Calculated properties

DFT-r2SCAN gives Pt4PbAs4P2 (space group Cc) a volume of 18.7 Å³ per atom.

DFT-r2SCAN predicts that triclinic Ba2Ag10S7 (space group P1) has a volume of 21.8 Å³ per atom.

DFT-r2SCAN predicts that orthorhombic ordered Na2W0.625Mo0.375O4 (space group P222) has a volume of 15.0 Å³ per atom.

DFT-r2SCAN predicts that trigonal ordered Rb0.5K0.5AlGe (space group P-3m1) has a volume of 29.9 Å³ per atom.

r2SCAN+rVV10 gives tetragonal ThCl4 (space group I41/a) a volume of 26.4 Å³ per atom. As measured, ThCl4 (I41/amd) has a volume of 26.98 Å³/atom (diffraction).

DFT-r2SCAN gives tetragonal LaNiSi (space group I41md) a volume of 20.4 Å³ per atom.

DFT-r2SCAN gives tetragonal ErZn2Si2 (space group I4/mmm) a volume of 17.1 Å³ per atom.

DFT-r2SCAN predicts that monoclinic CaNd2Pd2 (space group C2/m) has a volume of 27.4 Å³ per atom.

r2SCAN+rVV10 gives KTl2InCl4 (space group Fmm2) a volume of 27.2 Å³ per atom.

DFT-PBEsol predicts that orthorhombic Th2Ir2Pb (space group Cmmm) has a volume of 24.0 Å³ per atom.

DFT-r2SCAN predicts that Tm3Co11B4 (space group P6/mmm) has a volume of 11.5 Å³ per atom.

DFT-r2SCAN predicts that orthorhombic Pd2Pt2Se (space group Cmcm) has a volume of 17.7 Å³ per atom.